According to GGA-PBE, a substitutional Ti impurity at the Ga site in tetragonal Ag2InGaTe4 (I-4) (1 in 5) (remark: doubtful: it includes the strain energy of another functional's geometry) has a ΔE_sub of 0.03 eV. At the PW91 level, CsCl-type LiAg (Pm-3m) shows a density of states within about 0.4 eV of the Fermi energy of 0.269 states/eV per atom. At the GGA-PBEsol level, the (110) surface of PtNiSi2 (P4mm) (6.9 Å film) shows a specific surface energy of 0.98 J m⁻². At the B3LYP level, a neutral missing Sn atom in monoclinic SnGeO4 (P2/c) (24-atom cell) shows a total spin moment ms of the cell of 4 Bohr magnetons and a highest spin moment of any atom of 0.705 Bohr magnetons. According to GGA-PBE, a neutral Si vacancy (site 2 of 7) in Ge3Si7 (Cm) (30-atom cell, Si-rich) (remark: doubtful: it includes the strain energy of another functional's geometry) has a formation energy of 1.97 eV. According to GGA-PBEsol, a neutral missing P atom in cubic TiP (Fm-3m) (32-atom cell) has an avg. 1NN radial relaxation around the defect (+ outward, − inward) of 0.143 Å and a maximum host-atom displacement of 0.143 Å. At the SevenNet-l3i5 (machine-learned potential) level, a rhombohedral HfTaC2(10-10) slab (R-3m) (4.6 Å film) shows a specific surface energy of 3.57 J m⁻². At the optB86b-vdW level, a two-dimensional structure of monoclinic PtSSe (C2/m) (1 layer) shows a theoretical smallest valence-to-conduction band gap at the same k-point of 1.672 eV. At the DFT-LDA level, a substitutional C impurity at the B site in cubic ScRh3B (Pm-3m) (25% C) shows a density of states within about 0.4 eV of the Fermi energy of 0.468 states/eV per atom. At the r²SCAN+D3(BJ) level, a substitutional Pb impurity at the Ga site (site 2 of 2) in orthorhombic Ga3AlP4 (Amm2) (1 in 12) (remark: doubtful: it includes the strain energy of another functional's geometry) shows a ΔE_sub of 2.43 eV. According to optB88-vdW, InLiO (P4/mmm) (under -1.5% of biaxial strain in the (001) plane (on the ordered crystal's own axes)) has a density of states within about 0.4 eV of the Fermi energy of 0.191 states/eV per atom. At the GGA-PBE level, a neutral missing Nb atom in B-Nb2O5 (C2/c) (28-atom cell) (remark: doubtful) shows a highest spin moment of any atom of 1.104 Bohr magnetons. According to SevenNet-l3i5 (machine-learned potential), an orthorhombic HgZnO2(1 1 0) slab (Cmmm) (18.3 Å film) has a specific surface energy of 0.21 J m⁻². At the DFT-LDA level, Pb4SeS3 (Pm-3m) shows a heat of formation of -0.57 eV per atom. According to GGA-PBEsol, a rhombohedral SnGe3(11-20) slab (R3m) (6.4 Å film, hydrogen-capped) has an electron affinity (EA) of 3.74 eV. According to PBE+D4, a substitutional Si impurity at the Ga site (site 1 of 3) in trigonal GaAlSb2 (P3m1) (11.1% Si) has a theoretical energy of the lowest unoccupied state relative to the highest occupied state of 0.000 eV. According to HSE06@PBE, neutral Ga on the In site in rhombohedral InGaS2 (R3m) (28-atom cell) has a theoretical maximum gap around the Fermi energy of 1.755 eV and a theoretical energy of the lowest unoccupied state relative to the highest occupied state of 1.755 eV. At the HSE06@PBE level, a two-dimensional structure of rhombohedral BN (3 layers) shows a theoretical smallest valence-to-conduction band gap at the same k-point of 5.786 eV. Experimentally, BN (hexagonal (layered), P63/mmc) has a smallest direct gap of 6.42 eV (film, 300 K, photocurrent excitation spectroscopy). At the GGA-PBEsol level, TaNbN2 (P-3m1) shows an average volume per atom of 10.6 Å³ per atom. According to GGA-PBE, a monoclinic Zn2SO(0 1 0) slab (Cm) (15.6 Å film) has an electron affinity (EA) of 4.29 eV. According to PBE+D3(BJ), CuSnO2 (P4mm) has a density of states within about 0.2 eV of the Fermi energy of 0.411 states/eV per atom and an avg. Fermi velocity vF of 3.535 10⁵ m/s. According to GGA-PBEsol, a CuPt-type PtAg(10-10) slab (5.7 Å film) has a density of states within about 0.2 eV of the Fermi energy of 0.701 states/eV per atom. At the GGA-PBE level, a tetragonal Cd3F2Br4(1 0 0) slab (I4/mmm) (12.2 Å film) shows an electron affinity (EA) of 5.23 eV. According to optB88-vdW, a two-dimensional structure of monoclinic NbWS2Se2 (Cm) (2 layers) has a cleavage energy Ecl of 0.48 J m⁻².